Computed values

With DFT-PBE, we obtain for high quartz (silicon(IV) oxide) ((101̄0) in-plane biaxial strain of +1.6%, no out-of-plane cell relaxation) a computed smallest direct gap of 5.525 eV. In the lab, unstrained SiO2 (P42/mnm) shows an optical gap of 8.75 eV (single crystal, 290 K, optical absorption threshold). With GW (G0W0 from PBEsol), we obtain for cubic cadmium(II) selenide (F4̄3m) a computed smallest direct gap of 1.208 eV. As measured, it has a band gap of 1.7 eV (sphalerite, 300 K, direct). With GW (G0W0 from PBEsol), we obtain for BaMg₂P₂ (P3̄m1) a computed smallest direct gap of 2.516 eV. Calculations on boron nitride (Fmm2) ((010) biaxial strain, ε = +4.5%) with rev-vdW-DF2 yield a computed smallest direct gap of 4.155 eV. As measured, BN (hexagonal (h-BN), P63/mmc) has a smallest direct gap of 6.45 eV (film, doped, 300 K, photocurrent excitation spectroscopy). With GW (G0W0 from LDA), we obtain for cubic perovskite lithium metatantalate a computed smallest direct gap of 4.748 eV. Experimentally, LiTaO3 (R3c) has a smallest direct gap of 4.9 eV (298 K). Calculations on 2H-tungsten(IV) selenide with GW (G0W0 from PBE) yield a computed smallest direct gap of 2.028 eV. When WSe2 (P63/mmc) is measured, the smallest direct gap is 1.69 eV (as the energy of the A exciton, extrapolated to 0 K, by reflectance contrast spectroscopy, on a flake 20 nm thick). With DFT-PBE, we obtain for InGaAl₂N₄ (Pmm2) a computed smallest direct gap of 1.813 eV. Calculations on Sr2AlTaO6 (P4/mmm) (at 4 GPa) with HSE06@PBE yield a computed smallest direct gap of 3.509 eV. Calculations on antifluorite dilithium sulfide ((001) biaxial strain, ε = -1%) with HSE06@PBE yield a computed smallest direct gap of 5.475 eV. With PBE+D4, we obtain for Al2In2PAs2Sb (Pmm2) a computed smallest direct gap of 0.550 eV. With r2SCAN+SOC, we obtain for ZrPtS₄ (P2/m) (under uniaxial strain of +3% in the [010] direction) a computed smallest direct gap of 1.070 eV. Calculations on BiSb₃S₂Te₄ (R3m) ((001) in-plane biaxial strain of +2.4%, no out-of-plane cell relaxation) with DFT-HSE06 (remark: doubtful: the gap is so narrow that the bands may be crossed or inverted) yield a computed smallest direct gap of 0.121 eV.